Simulation summary

We ran DFT (r2SCAN) on Sr substituting for K in ordered KTa₀.₅Nb₀.₅O₃ (Imm2) (site fraction 1/8) and found that its a-axis lattice constant is 5.653 angstrom, its b-axis length is 7.995 angstrom, its unit-cell parameter c is 5.653 angstrom, its average of the 12 shortest interatomic distances from the doping site is 2.778 angstrom and its relative change in volume per atom is -0.546 %.

We ran HSE06+D3(BJ) on a 2D slab of Te2 Ti1 (P6₃mc) (2-layer) (remark: doubtful) and found that its work function φ is 4.79 eV. Experiment gives Te2 Ti1 (1T-CdI2 type, P-3m1) a work function of 5.5 eV ((001) face, very-low-energy electron diffraction).

We ran optB88-vdW on the (110) surface of NaSrAs (F-43m) (12.6 Å film) and found that its E_vac − E_VBM is 3.77 eV.

We ran vdW-DF3-opt1 on As1 Cu1 Pd1 Sb1 Sr1(100) surface (P4/nmm) (9.0 Å thick film) and found that its work function φ is 4.20 eV.

When Ge4 Ni2 Zr3 (C2/m) is calculated with mBEEF, the D(E) averaged from about 0.4 eV below to about 0.4 eV above EF is 0.471 states/eV per atom.

We ran vdW-DF on Cr2 La3 N6 (I4/mmm) (remark: doubtful) and found that its net spin moment is 0.19 μ_B/atom.

When a neutral O interstitial in MgMnAu14 (P4/mmm) (32-atom cell) is calculated with r²SCAN+rVV10, the D(E) averaged from about 0.4 eV below to about 0.4 eV above EF is 0.285 states/eV per atom and the spin polarisation near the Fermi level is -6.91 %.

We ran hybrid DFT (HSE06) on Co2 Mg1 Nb1(110) surface (Fm3̄m) (6.3 Å thick film) and found that its net spin moment is 0.52 μ_B/atom.